Calculated properties

* BaPtO3 in Cmcm, on the lattice of SrPtO3: hybrid DFT (HSE06) calculated minimum vertical band gap 2.568 eV
* CsAuBr6 in R-3: DD-PBE0 calculated minimum vertical band gap 1.657 eV
* tetragonal NaLiGa2S4 in I-4, tetragonal: DFT (LDA) calculated minimum vertical band gap 2.698 eV
* cubic Ca3PbF8 in Pm-3m, cubic, +1.6% equibiaxial strain in (001), other strain components zero: B3PW91 calculated minimum vertical band gap 7.401 eV
* trigonal Al3P2As in P3m1, trigonal, biaxially strained by +1.5% in the (0001) plane: rSCAN calculated minimum vertical band gap 2.714 eV
* β-cristobalite-type GeO2 in I-42d, tetragonal, +2.4% uniaxial deformation along [001]: DD-RSH-CAM calculated minimum vertical band gap 8.797 eV [experiment: unstrained GeO2 (rutile, P42/mnm): band gap 4.68 eV (10 K, optical absorption)]
* rhombohedral NaHS in R3m, rhombohedral: HSEsol calculated minimum vertical band gap 4.220 eV
* monoclinic ZrPt2S5Se in Cm, monoclinic: hybrid DFT (HSE06) calculated minimum vertical band gap 1.458 eV, harmonic average of the effective mass of holes over crystal directions 0.380 m_0
* cubic CsK3AuCl3 in Pm-3m, cubic: hybrid DFT (HSE06) calculated minimum vertical band gap 4.679 eV
* Ag2GeS3 in Cmc21: DD-RSH-CAM calculated minimum vertical band gap 2.177 eV [experiment: smallest direct gap 2.13 eV (powder, UV-vis diffuse reflectance)]
* cubic ZnO2 in Pa-3, cubic, biaxially strained by -4.5% in the (001) plane: DD-r2SCANH calculated minimum vertical band gap 5.842 eV
* trigonal TiSnPtS6 in P3m1, trigonal: r2SCAN+D3(BJ) calculated minimum vertical band gap 0.636 eV